Computed values

Cs2Na2HgP2 (R-3m)
functional: r²SCAN+D3(BJ)
min. optical phonon freq. at Γ (imag. as negative): 40.05 cm^-1
mean high-frequency relative permittivity: 5.076
static refractive index n(0) averaged over directions: 2.253

AuLaSe2 (C2/m, monoclinic), under biaxial strain of -3% in the (001) plane
functional: r2SCAN
remark: without LO-TO splitting
maximum zone-center phonon frequency (no LO-TO splitting): 233 cm^-1

BaSiS3 (C2/m, monoclinic)
functional: MS-PBEl
electron band mass: 0.74 m₀

GaLa2Si2Ge (P-6m2, hexagonal)
functional: PBEsol
compression modulus: 79 GPa

strontium gallate (P2_1, monoclinic)
functional: PBEsol
E_f: -2.28 eV/atom

CoTi4P (I422, tetragonal)
functional: PBEsol
E_f: -0.71 eV/atom

gold (Fm-3m, cubic), ε = +1.5% along [111], all other strain components zero
functional: PBEsol
density of states within about 0.2 eV of the Fermi energy: 0.287 states/eV per atom
mean Fermi velocity ⟨vF⟩: 13.30 10⁵ m/s
direction-averaged Drude plasma frequency: 8.886 eV
in-plane Drude plasma frequency: 8.914 eV
c-axis Drude plasma frequency: 8.830 eV
orientation-averaged ρλ product: 8.426 10⁻¹⁶ Ω m²
experiment: unstrained Au (Fm-3m): plasma energy = 9.03 eV (Drude fit by eye to infrared optical constants), plasma energy = 9.1 eV (Drude plasma energy), plasma energy = 8.7 eV

GaAlMn6N2 (Fm-3m, cubic)
functional: LDA
calculated band-gap energy: 0.00 eV